At the PET-OMat-S (machine-learned potential) level, SrVN2 [No. 14] shows a mean atomic volume of 15.3 Å³ per atom.
At the PBE level, orthorhombic platinum monosilicide [No. 62] shows a mean atomic volume of 15.4 Å³ per atom. Experiment gives PtSi (Pnma) a volume of 14.95 Å³/atom (diffraction).
At the PBEsol level, Ta2InSnS4 [No. 187] (uniaxial strain ∥ [0001]: -1.5%) shows a mean atomic volume of 20.1 Å³ per atom.
According to MACE-MPA-0 (machine-learned potential), TaMnB4 [No. 160] (+1% equibiaxial strain in (0001)) has a mean atomic volume of 8.9 Å³ per atom.
At the r²SCAN level, PbHgSeTe [No. 160] shows a mean atomic volume of 30.1 Å³ per atom.
According to PBEsol, zinc telluride [No. 194] has a mean atomic volume of 22.8 Å³ per atom. Measurements on ZnTe (F-43m) find a volume of 28.22 Å³/atom (diffraction).
According to PET-OMat-S (machine-learned potential), RuFe [No. 65] (at a pressure of 4 GPa) has a mean atomic volume of 12.9 Å³ per atom.
According to RPBE, LaAlO3 [R-3] has a mean atomic volume of 13.1 Å³ per atom. In the lab, LaAlO3 (Pm-3m) shows a volume of 11.08 Å³/atom (diffraction).
According to r²SCAN, HfCoPt2Si4 [No. 6] has a mean atomic volume of 14.9 Å³ per atom.
At the PBEsol level, HgMnTe2 [No. 160] (remark: not the ground state) shows a mean atomic volume of 32.6 Å³ per atom.
According to PBEsol, LaYAl2O6 [No. 123] (at a pressure of 10 GPa) has a mean atomic volume of 9.9 Å³ per atom.
According to SevenNet-0 (machine-learned potential), strontium chromium rhenium oxide [No. 225] (+1.2% equibiaxial strain in (110)) has a mean atomic volume of 12.6 Å³ per atom.
At the PBEsol level, Ti4V3MoN4 [No. 25] (-1.5% equibiaxial strain in (010)) shows a mean atomic volume of 11.4 Å³ per atom.
According to AM05, NaVPO5 [C2/c] (no spin) has a mean atomic volume of 10.9 Å³ per atom. In experiments on NaVPO5 (P21/c), the volume is 11.10 Å³/atom (293 K, diffraction).
At the r2SCAN+rVV10 level, ferric bromide [No. 148] (+2.4% equibiaxial strain in (0001)) shows a mean atomic volume of 28.2 Å³ per atom.
According to PBE+D3(BJ), SnPbO2 [No. 99] has a mean atomic volume of 18.7 Å³ per atom.